First-principles data

magnesium zinc cadmium selenide MgZn5CdSe7 (Cm) | r²SCAN (remark: without LO-TO splitting) | highest-frequency Γ mode without LO–TO splitting: 299 cm⁻¹
LaTeO (I4/mmm) | GGA-PBEsol (remark: without LO-TO splitting) | highest-frequency Γ mode without LO–TO splitting: 396 cm⁻¹
AuYOSe (Cmme) | MACE-MPA-0 (machine-learned potential) (remark: without LO-TO splitting) | highest-frequency Γ mode without LO–TO splitting: 445 cm⁻¹
15R-zinc monosulfide, (0001) in-plane biaxial strain of +1.6%, no out-of-plane cell relaxation | r²SCAN (remark: without LO-TO splitting) | highest-frequency Γ mode without LO–TO splitting: 330 cm⁻¹ [experiment: unstrained ZnS (F-43m): highest zone-centre phonon 277 cm⁻¹ (Raman scattering at room temperature)]
Cu2ZnSiS2Se2 (Fmm2), at 4 GPa | HSE06 (remark: without LO-TO splitting) | highest-frequency Γ mode without LO–TO splitting: 500 cm⁻¹
magnesium beryllium mercury sulfide MgBeHg2S4 (I-42m) | GGA-PBEsol (remark: without LO-TO splitting) | highest-frequency Γ mode without LO–TO splitting: 500 cm⁻¹
rubidium gold silicide RbAu3Si (R3m) | r²SCAN (remark: without LO-TO splitting) | highest-frequency Γ mode without LO–TO splitting: 308 cm⁻¹
IrGe (P63/mmc) | LDA (remark: without LO-TO splitting) | highest-frequency Γ mode without LO–TO splitting: 225 cm⁻¹